DFT results

[r²SCAN+D3] Ba4Ru3O10 (Cmce, no. 64) (remark: in its own antiferromagnetic order): magnetic moment per atom = 0.00 μB per atom
[PBE+D3] Ru: longitudinal sound speed = 7.04 km s⁻¹, vT = 4.12 km s⁻¹, Debye characteristic temperature = 571 K; vs experiment: longitudinal speed of sound = 6534 m/s (hcp), transverse speed of sound = 3.93 km/s (single crystal, 295 K), Debye temperature = 600 K (hexagonal)
[BLYP] Li(H2SeO3)(HSeO3) (Pc, no. 7) (remark: it relaxed far from the starting structure): ΔHf = -1.01 eV/atom; vs experiment: formation enthalpy = -1.1847 eV/atom (single crystal, 298.15 K, solution calorimetry)
[HSEsol] AlB2-type MgB2 (remark: the same as without the splitting, since it is a metal in HSEsol): frequency of the highest optical mode at Γ with LO–TO splitting = 740 1/cm